DFT results

Au2SnSb [No. 160]
functional: DFT-PBEsol
volume: 23.1 Å³ per atom

α-NiS [P63/mmc]
functional: SCAN+rVV10
volume: 12.9 Å³ per atom
measured: volume = 13.71 Å³/atom (300 K, diffraction)

Ca3S2Se [No. 164]
functional: PET-MAD-S 1.6 (machine-learned potential)
volume: 24.2 Å³ per atom

Ca2PH [No. 164]
functional: SCAN+rVV10
volume: 23.6 Å³ per atom